LDA predicts that NbPd (space group P4/nmm) has an energy of formation of -0.30 eV per atom. PBEsol predicts that orthorhombic TiNb$_{2}$Al$_{9}$ (space group Fmmm) has a resistivity at 300 K of 23.8 μΩ cm. optB88-vdW gives triclinic ordered BaTeSe$_{0.5}$S$_{0.5}$ (space group P1) (remark: doubtful: the k-mesh, or the interpolation on it, may be too coarse) a hole mass (harmonic mean over directions) of 1.284 m_e and an energy of mixing from Ba2Se3S and Ba2Te3S in the P1 structure of -3.282 meV/atom. PBEsol gives alpha-PbBiVO$_{5}$ a lattice constant b of 7.133 Å, a lattice constant c of 7.178 Å, a density of 7.219 g/cm³, a mean distance to the nearest neighbour of 1.906 Å, a shortest distance from O to its first shell of neighbours of 1.679 Å and a longest distance from O to its first shell of neighbours of 2.258 Å. Experimentally, PbBiVO5 (P-1) has a = 5.609, b = 7.111, c = 7.298 Å (298 K, X-ray and neutron diffraction, on the paper's own axes). PBEsol predicts that monoclinic BeAu$_{2}$I$_{3}$Br (space group Cm) has an energy of formation of -0.39 eV per atom. PBEsol gives rhombohedral LaCuPdIn (space group R3m) (on the lattice of LaPtPdIn) a density of states within about 0.2 eV of the Fermi level of 0.731 states/eV per atom, a mean Fermi velocity of 4.366 10⁵ m/s, a Drude plasma energy (mean over directions) of 4.787 eV, a Drude plasma energy (in the basal plane) of 5.463 eV, a Drude plasma energy (along c) of 3.010 eV and a resistivity times mean free path, ρλ (mean over directions) of 11.90 10⁻¹⁶ Ω m². BEEF-vdW gives tetragonal ZrGa (space group P4/mmm) an energy of formation of -0.51 eV per atom. MEAM (force field) predicts that γ′-Pt$_{3}$Al (-2.25% uniaxial strain along [111]) has a volume of 14.4 Å³ per atom. B3PW91 predicts that MgCdS2 (space group P-4m2) has a calculated smallest direct gap of 3.317 eV. r²SCAN predicts that orthorhombic Cd$_{2}$MgSeTe$_{2}$ (space group Imm2) has a volume of 32.3 Å³ per atom. SOGGA predicts that Heusler TiCo$_{2}$Al has a volume of 11.9 Å³ per atom. HSE06 gives monoclinic MoSnS$_{3}$Se (space group C2/m) a density of states within about 0.4 eV of the Fermi level of 0.365 states/eV per atom. HSE06 predicts that rhombohedral BaSbO$_{3}$ (space group R-3) (-2.25% biaxial strain in the (11-20) plane, other dimensions held) has a calculated band gap of 1.65 eV. Measurements on unstrained BaSbO3 (breathing-distorted cubic perovskite, Fm-3m) find a smallest direct gap of 2.54 eV (powder, 300 K, diffuse reflectance spectroscopy). LDA gives double perovskite Ba$_{2}$ScNbO$_{6}$ (space group Fm-3m) a volume of 13.6 Å³ per atom. r²SCAN predicts that monoclinic ordered Sr$_{2}$SeBr$_{0.5}$Cl$_{1.5}$ (space group Cm) has a lattice constant a of 19.41 Å, a lattice constant b of 4.523 Å, a lattice constant c of 7.838 Å, a density of 3.664 g/cm³, a mean distance to the nearest neighbour of 2.963 Å and a β of the conventional cell of 113.8 °. HSE06 gives InBSb2 (space group P-4m2) (-1.6% uniaxial strain along [001]) a calculated band gap of 0.00 eV. SCAN+rVV10 gives orthorhombic CsTe (space group Pbam) a calculated band gap of 1.27 eV. GFN1-xTB (tight binding) predicts that orthorhombic ordered Sn$_{0.125}$Si$_{0.875}$ (space group Amm2) (+1.5% uniaxial strain along [001]) has a volume of 23.1 Å³ per atom. HSE06 gives monoclinic Ba$_{3}$IrO$_{6}$ (space group C2/m) (remark: not the ground state) an energy of formation of -2.01 eV per atom. r²SCAN gives cubic Ba$_{2}$TlTaO$_{6}$ (space group Fm-3m) (+1.6% uniaxial strain along [001], other dimensions held) a lowest optical phonon at the zone centre (negative if imaginary) of -90.69 cm⁻¹. PET-MAD-S 1.6 (machine-learned potential) gives orthorhombic ordered InGaGeTe$_{2.5}$Se$_{0.5}$ (space group Amm2) (remark: doubtful: the cell and its end members may not have kept one structure) an energy of mixing from InGeGaTe3 and InGeGaSe3 in the I4mm structure of 15.67 meV/atom. r²SCAN-L gives orthorhombic PdTe$_{5}$ (space group Cmmm) (at 1.5 GPa) (remark: doubtful) a density of states within about 0.2 eV of the Fermi level of 0.361 states/eV per atom. r²SCAN+D3(BJ)-ATM predicts that Zn2TaN3 (space group Cmc21) has a mean electronic relative permittivity of 6.361 and a long-wavelength refractive index (mean over directions) of 2.522. WC predicts that hexagonal BaCuSn (space group P-6m2) (remark: without LO-TO splitting) has a top optical phonon of 195 cm⁻¹.